DFT results

- 1T-hafnium(IV) selenide in P-3m1, uniaxial strain ∥ [11-20]: -0.8%: HSE06@PBE calculated band gap 0.9 eV; vs lab value: unstrained HfSe2 (CdI2 type, P-3m1): band gap = 1.13 eV (indirect, optical absorption)
- Cd<sub>4</sub>HgSe<sub>5</sub> in P3m1: Stillinger-Weber (force field) volume per atom 28 Å^3/atom
- quartz (silicon(IV) oxide) in P3<sub>2</sub>21: non-SCC DFTB (tight binding) Voigt–Reuss–Hill shear modulus 34.99 GPa, Hill-averaged Young's modulus 71.22 GPa, elastic stiffness constant C<sub>11</sub> 73.55 GPa, elastic stiffness constant C<sub>12</sub> 2.02 GPa, elastic stiffness constant C<sub>13</sub> 0.59 GPa, elastic stiffness constant C<sub>33</sub> 68.29 GPa; vs lab value: shear modulus = 44.3 GPa (295 K, Voigt-Reuss-Hill average of measured elastic constants), Young's modulus = 76 GPa (quartz, single crystal, whisker, tensile along whisker axis), C11 = 87 GPa (quartz, single crystal, 298 K, adiabatic), C12 = 7.04 GPa (α-quartz, single crystal, constant electric field), C13 = 11.91 GPa (quartz, single crystal, constant electric field), C33 = 107.2 GPa (quartz, single crystal, 293 K)
- BiC<sub>2</sub>GaTi<sub>4</sub> in P-6m2: DFT-r2SCAN (remark: doubtful: it includes the strain energy of another functional's geometry) formation enthalpy -0.7 eV/atom
- N<sub>6</sub>Nb<sub>5</sub>Ta in Pmm2, +0.5% biaxial strain parallel to (100): PET-OMat-S (machine-learned potential) volume per atom 11 Å^3/atom
- MgO<sub>2</sub>Zn in R3m, -1% biaxial strain parallel to (10-10): DFT-PBE lattice parameter c 15.75 Å, mass density 4.158 g/cm³, avg. NN distance r<sub>NN</sub> 1.983 Å, smallest first-neighbour distance of magnesium 1.979 Å, longest Mg bond length in the first coordination shell 1.982 Å, ε<sub>zz</sub> (z normal to the (10-10) plane) 0.964 %
- AuCu<sub>2</sub>Ni<sub>6</sub>Sn<sub>3</sub> in P-3m1, -1% biaxial strain parallel to (0001): DFT-PBEsol ε<sub>zz</sub> (z normal to the (0001) plane) 0.797 %
- rock-salt indium mononitride: PET-OMAD-S (machine-learned potential) compression modulus 172 GPa; vs lab value: bulk modulus = 163 GPa (rock-salt, high-pressure phase, zero-pressure value, energy-dispersive XRD)
- GeSi in P3m1, -1% biaxial strain parallel to (10-10): GFN1-xTB (tight binding) (remark: without LO-TO splitting) top zone-centre optical mode 444 cm^-1; vs lab value: Si0.5Ge0.5 (diamond-type random alloy, Fd-3m): highest zone-centre phonon = 490 cm⁻¹ (film, 300 K, Raman scattering)
- C<sub>3</sub>NbTa<sub>5</sub> in Cm, -3% biaxial strain parallel to (100): DFT-PBEsol D(E) averaged from about 0.2 eV below to about 0.2 eV above E<sub>F</sub> 0.276 states/eV per atom, ΔE vs. the undeformed cell 42.29 meV atom⁻¹, direction-averaged in-plane stress σ<sub>ip</sub> (positive for tension) -17.01 GPa
- Ag<sub>2</sub>Cu<sub>3</sub>NiSn<sub>2</sub> in Amm2: CHGNet 0.3.0 (machine-learned potential) volume per atom 16 Å^3/atom
- Cr<sub>3</sub>N<sub>4</sub>Ta<sub>3</sub>W<sub>2</sub> in P4mm, +2.4% (001) biaxial strain, out-of-plane dimension fixed: DFT-PBE avg. NN distance r<sub>NN</sub> 2.128 Å, smallest first-neighbour distance of tantalum 2.214 Å, longest Ta bond length in the first coordination shell 2.315 Å
- CaH<sub>4</sub>Rb<sub>2</sub> in I4/mmm, -3% biaxial strain parallel to (110): DFT-PBEsol hole effective mass m<sub>h</sub>* harmonically averaged over directions 1.246 m₀, ΔE vs. the undeformed cell 5.536 meV atom⁻¹, direction-averaged in-plane stress σ<sub>ip</sub> (positive for tension) -1.428 GPa
- Bi3SbS3Te3, sheet, +1% biaxial strain in its plane: DFT-PBE ΔE vs. the undeformed cell 1.474 meV atom⁻¹, mean in-plane stress (σ<sub>xx</sub> + σ<sub>yy</sub>)/2 (negative in compression) 0.792 N/m
- BeCd<sub>3</sub>S<sub>2</sub>Se<sub>2</sub> in Cmm2: DFT-r2SCAN lowest q = 0 optical phonon frequency ν<sub>opt</sub> (minus sign if imaginary) 49.87 cm^-1, average high-frequency dielectric constant 5.888, long-wavelength index of refraction (isotropic average) 2.426
- O<sub>6</sub>Sr<sub>2</sub>TiZr in I4/m, +1.5% (001) biaxial strain, out-of-plane dimension fixed: DFT-PBE ΔE vs. the undeformed cell 5.629 meV atom⁻¹, direction-averaged in-plane stress σ<sub>ip</sub> (positive for tension) 4.806 GPa